Q: What does HSE12s give for a Pb substitutional on In (PbIn) (site 2 of 3) in monoclinic In₃Al₄As₅Sb₂ [Cm, #8] (1 of 9 replaced)?
A: The calculated widest gap near the Fermi level is 0.381 eV and the calculated gap between filled and empty levels is 0.000 eV.

Task: estimate the HLE17 result for a neutral Sb antisite on the Al site (SbAl) (next to 4 Sb) in tetragonal ordered AlP₀.₂Sb₀.₈ [I-4, #82] (supercell of 40 atoms).
Answer: calculated widest gap near the Fermi level 1.020 eV and calculated gap between filled and empty levels 0.859 eV

As measured, undoped CuAlS2 (chalcopyrite, I-42d) has a band gap of 3.5 eV (298 K).
Q: What does HSE06 hybrid DFT give for a Hg substitutional on Cu (HgCu) in chalcopyrite CuAlS₂ (x_Hg = 25%)?
A: The calculated widest gap near the Fermi level is 1.842 eV and the calculated gap between filled and empty levels is 0.000 eV.

Q: What does HISS give for a nanosheet of ordered Hf₀.₅Zr₀.₅S₀.₅Se₁.₅?
A: The calculated widest gap near the Fermi level is 1.762 eV and the calculated gap between filled and empty levels is 1.762 eV.

Q: What does r2SCAN+D3(BJ) give for a F substitutional on O (FO) (site 5 of 12) in triclinic RbHSeO₄ [P1, #1] (x_F = 4.17%)?
A: The calculated widest gap near the Fermi level is 2.794 eV and the calculated gap between filled and empty levels is 1.326 eV.

Task: estimate the DFT (PBEsol) result for a neutral Te monovacancy (VTe) (site 3 of 4) in orthorhombic ordered Mg₀.₁₂₅Cd₀.₈₇₅Te [Fmm2, #42] (supercell of 32 atoms).
Answer: calculated widest gap near the Fermi level 1.214 eV and calculated gap between filled and empty levels 1.214 eV

Q: What does HSE06 hybrid DFT give for a neutral S monovacancy (VS) (site 3 of 5) in a sheet of Pt₃TeS₅ (supercell of 27 atoms)?
A: The calculated widest gap near the Fermi level is 0.921 eV and the calculated gap between filled and empty levels is 0.921 eV.

Task: estimate the HSE06 hybrid DFT result for a neutral Zn vacancy (site 1 of 2) in CdZnS2 [Pmm2] (24-atom cell) (remark: doubtful: the moment doesn't fit the electron count, so bands are partly filled on this k-mesh).
Answer: calculated widest gap near the Fermi level 1.499 eV, calculated gap between filled and empty levels 0.000 eV, net spin moment of the cell 1 μB and largest spin moment on one atom 0.288 μB

Q: What does r2SCAN0 give for an As substitutional on S (AsS) (site 2 of 4) in trigonal SnBi₄S₇ [P-3m1, #164] (1 of 21 replaced)?
A: The calculated widest gap near the Fermi level is 1.017 eV, the calculated gap between filled and empty levels is 1.017 eV, the net spin moment of the cell is 1 μB and the largest spin moment on one atom is 0.212 μB.

Task: estimate the MN12-SX result for Rb replacing K in ZnK₂O₂ [Ibam, no. 72] (1 in 12).
Answer: calculated widest gap near the Fermi level 3.382 eV and calculated gap between filled and empty levels 3.382 eV

Task: estimate the HSE06 hybrid DFT result for orthorhombic Cd₄Zn₃S₇ [Imm2, #44].
Answer: calculated widest gap near the Fermi level 2.409 eV and calculated gap between filled and empty levels 2.409 eV

As measured, InP (P63mc) has a band gap of 1.42 eV (nanostructure, 300 K, photoluminescence).
Task: estimate the r2SCAN meta-GGA result for Te substituting for In in wurtzite InP [P63mc] (1 in 24).
Answer: calculated widest gap near the Fermi level 0.489 eV and calculated gap between filled and empty levels 0.489 eV

Task: estimate the r2SCAN meta-GGA result for monoclinic KNaZnO₂ [C2/c, #15].
Answer: calculated widest gap near the Fermi level 2.394 eV and calculated gap between filled and empty levels 2.394 eV

Task: estimate the r2SCAN meta-GGA result for a Mg substitutional on Na (MgNa) (site 1 of 2) in tetragonal NaSe₂ [I-42d, #122] (1 of 16 replaced) (remark: doubtful: the k-mesh, or the interpolation on it, may be too coarse).
Answer: calculated widest gap near the Fermi level 0.919 eV

Q: What does sX-LDA give for a Ge substitutional on Si (GeSi) in tetragonal AgCuZnSiTe₄ [I-4, #82] (1 of 4 replaced)?
A: The calculated widest gap near the Fermi level is 0.507 eV and the calculated gap between filled and empty levels is 0.507 eV.

Q: What does HISS+SOC give for a neutral S monovacancy (VS) (next to 2 Cd and 2 Zn) in rhombohedral Cd₂ZnS₂Se [R3, #146] (supercell of 48 atoms)?
A: The calculated widest gap near the Fermi level is 2.374 eV and the calculated gap between filled and empty levels is 2.374 eV.

Q: What does HSE06 hybrid DFT give for a neutral Sb antisite on the P site (SbP) (site 1 of 4) in monoclinic Ga₆P₄AsSb [Pm, #6] (supercell of 24 atoms)?
A: The calculated widest gap near the Fermi level is 1.075 eV and the calculated gap between filled and empty levels is 1.075 eV.

Q: What does HSE03 give for a Re substitutional on Ge (ReGe) in rhombohedral GeAs₂Te₄ [R-3m, #166] (1 of 4 replaced) (remark: doubtful: the moment doesn't fit the electron count, so bands are partly filled on this k-mesh)?
A: The calculated widest gap near the Fermi level is 0.216 eV, the calculated gap between filled and empty levels is 0.000 eV, the net spin moment of the cell is 1.495 μB and the largest spin moment on one atom is 1.393 μB.

Task: estimate the r2SCAN meta-GGA result for a neutral S vacancy (5-fold site) in Ba6ZrS8 [Fm-3m] (30-atom cell) (remark: doubtful: the moment doesn't fit the electron count, so bands are partly filled on this k-mesh).
Answer: calculated widest gap near the Fermi level 1.772 eV and calculated gap between filled and empty levels 0.000 eV

Task: estimate the MS2 result for a neutral H vacancy in KSrRhH6 [F-43m] (36-atom cell).
Answer: calculated widest gap near the Fermi level 1.631 eV and calculated gap between filled and empty levels 0.861 eV

Q: What does TASK give for Ge substituting for As (site 1 of 5) in Ga3Al4P2As5 [R3m] (1 in 15)?
A: The calculated widest gap near the Fermi level is 1.525 eV and the calculated gap between filled and empty levels is 0.000 eV.

Task: estimate the HSE06 hybrid DFT result for C substituting for N (site 2 of 4) in Ga2Al5N7 [Imm2] (7.14% C).
Answer: calculated widest gap near the Fermi level 1.984 eV, calculated gap between filled and empty levels 1.263 eV, net spin moment of the cell 1 μB and largest spin moment on one atom 0.478 μB

Task: estimate the PBEsol0 result for Cd6Zn2S2AsSe5 [P3m1] (far pair) (remark: doubtful: the moment doesn't fit the electron count, so bands are partly filled on this k-mesh).
Answer: calculated widest gap near the Fermi level 0.657 eV, calculated gap between filled and empty levels 0.000 eV, net spin moment of the cell 1 μB and largest spin moment on one atom 0.291 μB

Q: What does HSE03 give for a sheet of SbS2 (remark: doubtful: the cell's symmetry or starting geometry may have kept it from a lower structure)?
A: The calculated widest gap near the Fermi level is 1.969 eV and the calculated gap between filled and empty levels is 1.969 eV.

Q: What does DFT (PBEsol) give for S substituting for O (site 3 of 3) in La3BiO3 [C2/m] (8.33% S)?
A: The calculated widest gap near the Fermi level is 0.448 eV and the calculated gap between filled and empty levels is 0.448 eV.

Q: What does HSE06 hybrid DFT give for orthorhombic ordered WS₀.₅Se₁.₅ [Imm2, #44]?
A: The calculated widest gap near the Fermi level is 1.476 eV and the calculated gap between filled and empty levels is 1.476 eV.

Q: What does MGGAC give for Li7TaO6 [R3]?
A: The calculated widest gap near the Fermi level is 5.128 eV and the calculated gap between filled and empty levels is 5.128 eV.

Q: What does PBEsol+D3 give for a neutral O monovacancy (VO) (next to 4 Zn) in tetragonal ordered Mg₀.₂Cd₀.₄Zn₀.₄O [I-4m2, #119] (supercell of 50 atoms)?
A: The calculated widest gap near the Fermi level is 0.853 eV and the calculated gap between filled and empty levels is 0.853 eV.

Q: What does HSE06 hybrid DFT give for a neutral As monovacancy (VAs) (next to 2 Al and 2 Ga) in monoclinic ordered Ga₀.₇₅Al₀.₂₅As₀.₅Sb₀.₅ [C2, #5] (supercell of 48 atoms) (remark: doubtful)?
A: The calculated widest gap near the Fermi level is 0.302 eV and the calculated gap between filled and empty levels is 0.000 eV.

Q: What does HSE06 hybrid DFT give for a neutral Nb-on-Ta antisite in K4Ta3NbO12 [Im-3m] (40-atom cell)?
A: The calculated widest gap near the Fermi level is 3.156 eV and the calculated gap between filled and empty levels is 3.156 eV.

Q: What does r2SCAN-L give for a neutral Ga antisite on the Al site (GaAl) in tetragonal BeGaAlTe₄ [I-4, #82] (supercell of 35 atoms)?
A: The calculated widest gap near the Fermi level is 1.294 eV and the calculated gap between filled and empty levels is 1.294 eV.

Task: estimate the M06 result for a neutral Zn self-interstitial (Znᵢ) in trigonal MgZn₂SeTe₂ [P3m1, #156] (supercell of 24 atoms).
Answer: calculated widest gap near the Fermi level 1.140 eV and calculated gap between filled and empty levels 1.140 eV